Computed values

MoZn2Al [P4/mmm], +4.5% shear strain between [100] and [001]
functional: PBEsol+DMFT
largest lasting magnetic moment of any d shell in the paramagnetic regime: 0.299 μB
highest instantaneous on-site magnetic moment of the d electrons: 1.704 μB
quasiparticle mass renormalization: 1.227

PtS2Cl6 [#2], at 6 GPa
functional: N12
computed E_g^dir: 1.660 eV

SiO2 [#33]
functional: r²SCAN
remark: doubtful: two programs disagree under PBEsol
V/N: 15 Å3/atom
lab value: SiO2 (P3221): volume = 13.03 Å³/atom (diffraction)

CdPbN2 [#122]
functional: PET-MAD-S 1.6 (machine-learned potential)
E_f: 0.6 eV atom⁻¹

BaSrAuBi [#216]
functional: HSE
computed electronic band gap: 0.7 eV

NaTlFe2Se4 [#5]
functional: mTASK
computed electronic band gap: 1.5 eV

Lu3FeSb [P4/mmm], on the lattice of La3FeSb
functional: PET-OMat-S (machine-learned potential)
remark: without LO-TO splitting
highest optical phonon frequency at Γ: 152 1/cm

Hf2CuB2 [Cmmm]
functional: DFT-LDA
remark: doubtful: it includes the strain energy of another functional's geometry
E_f: -0.7 eV atom⁻¹

ZrNbN2 [#59]
functional: GGA-PBEsol
E_f: -1.5 eV atom⁻¹

Ag2ZnTiTe4 [#82]
functional: HSE
electron effective mass: 0.59 mₑ

MgCd2HgS4 [I-42m]
functional: HLE17
reciprocal of the direction-averaged inverse hole effective mass: 0.552 mₑ

LiVS3 [Cm]
functional: PET-MAD-S 1.6 (machine-learned potential)
V/N: 23 Å3/atom